Simulation summary

Crystal; Space group; Case; lab value; Theory; Remark; Volume [Å³ per atom]
Mo6ZnSi; Pm-3; -; -; DFT-r2SCAN; -; 14.7
Pd3CuIn2; P4/mmm; -; -; r2SCAN-L; -; 16.4
CsNaLiTaS4; I-4; at 1 GPa; -; vdW-DF3-opt2; -; 26.1
Ga3N2As; P3m1; -; -; r2SCAN-L; -; 14.9
TaPd2; I4/mmm; -; TaPd2 (Immm): volume 15.36 Å³/atom (diffraction); MACE-MPA-0 (machine-learned potential); -; 16.1
AlP; P42/mnm; +0.5% biaxial strain in the (100) plane; -; GFN1-xTB (tight binding); -; 22.6
Heusler Co2MnGa; Fm-3m; [111] axis strained uniaxially by +3%; -; DFT-HSE06; doubtful; 13.8
Ti2AgAl3; Cmmm; (010)-plane biaxial strain: -0.75%; -; EAM (force field); doubtful: it relaxed to a cell whose proportions differ from the given one's by over 8%; 17.3
Mg2LaAs2; P-3m1; -; -; DFT-PBEsol; -; 23.6
L12 MnNi3; -; (001)-plane biaxial strain: +1.6%; unstrained MnNi3 (Pm-3m): volume 11.60 Å³/atom (diffraction); DFT-r2SCAN; -; 11.3
CaScLi2Ga2; P-3m1; +3% biaxial strain in the (0001) plane; -; PET-OMat-S (machine-learned potential); -; 22.0
CdPb2S3; Immm; -1.6% biaxial strain in the (001) plane; -; WC; -; 23.6
LaN; F-43m; -; LaN (Fm-3m): volume 18.62 Å³/atom (diffraction); r2SCAN-L; -; 22.0
ordered In0.5Al0.5P0.25Sb0.75; R3m; (0001)-plane biaxial strain: -3%; -; AM05; -; 28.7
Cd2Cu; I4/mmm; -; -; SevenNet-l3i5 (machine-learned potential); doubtful: it relaxed to a cell whose proportions differ from the given one's by over 8%; 18.2
ordered Mg0.2Hg0.8Te; I-4m2; -; -; PET-MAD-S 1.6 (machine-learned potential); -; 35.2